Calculated properties

ordered Sn₀.₂₅Ge₀.₅Si₀.₂₅O₂ (space group #5) by PET-OMat-S (machine-learned potential) => average volume per atom 16.4 Å³ per atom
Rb₂CdSeSO₆ (space group #166) by DFT-PBEsol => average volume per atom 16.4 Å³ per atom
SnSO5 (space group Pnma) by MACE-MPA-0 (machine-learned potential) => average volume per atom 15.9 Å³ per atom
AlGa₂PAs₂ (space group #44) by DFT-PBE => average volume per atom 22.7 Å³ per atom
ZrMoS₅ (space group #6), under 4 GPa by DFT (LDA) => average volume per atom 20.1 Å³ per atom
cubic double perovskite La₂MnCoO₆ by PET-OMat-S (machine-learned potential) => average volume per atom 11.9 Å³ per atom
Ga3AlP3As (space group Cm), +2% biaxial strain in the (001) plane by PET-OMat-S+D3(BJ) (machine-learned potential) => average volume per atom 21.3 Å³ per atom
Cd₅HgSe₆ (space group #164) by DFT-PBEsol => average volume per atom 22.4 Å³ per atom
ordered Ge₀.₂₅Si₀.₇₅O₂ (space group #71), under biaxial strain of +1.5% in the (010) plane by DFT (r2SCAN) => average volume per atom 8.4 Å³ per atom
BaFeCoAs₂ (space group #119), under biaxial strain of +2.4% in the (100) plane by DFT-PBE => average volume per atom 20.5 Å³ per atom
AlB₃N₄ (space group #44), under 6 GPa by GFN1-xTB (tight binding) => average volume per atom 9.2 Å³ per atom
Nb (space group Im-3m) by DFT-PBE => average volume per atom 18.1 Å³ per atom; vs measured: volume = 18.07 Å³/atom (diffraction)
CrNbCSi (space group #160), under biaxial strain of -2.4% in the (0001) plane by PET-OMat-S (machine-learned potential) => average volume per atom 12.4 Å³ per atom
ordered W₀.₂₅Mo₀.₇₅Se₀.₅Te₁.₅ (space group #156), under biaxial strain of +1.2% in the (0001) plane by rVV10 => average volume per atom 25.7 Å³ per atom
SrMgGe (space group #216) by vdW-DF-cx => average volume per atom 28.7 Å³ per atom
Ta2VSi6 (space group C222) by DFT-PBE => average volume per atom 14.2 Å³ per atom
CrCoO₃ (space group #161) by vdW-DF-cx (remark: not the ground state) => average volume per atom 9.0 Å³ per atom
L10 FeNi (space group #123) by rSCAN => average volume per atom 11.1 Å³ per atom; vs measured: volume = 11.49 Å³/atom (diffraction)
NiCu (space group P-6m2) by MEAM (force field) => average volume per atom 11.4 Å³ per atom
HfZr₄CN₄ (space group #160) by DFT-PBE => average volume per atom 12.2 Å³ per atom
Mo₃C₂Si (space group #194) by DFT (r2SCAN) => average volume per atom 12.0 Å³ per atom
zinc-blende Si₀.₅Ge₀.₅, under biaxial strain of -0.8% in the (001) plane by DFT-PBEsol => average volume per atom 21.0 Å³ per atom
Ti₃CrCN₃ (space group #8) by DFT-PBEsol => average volume per atom 9.2 Å³ per atom
La₂RuCuSb₄ (space group #115), under biaxial strain of -1% in the (100) plane by DFT-PBE => average volume per atom 25.2 Å³ per atom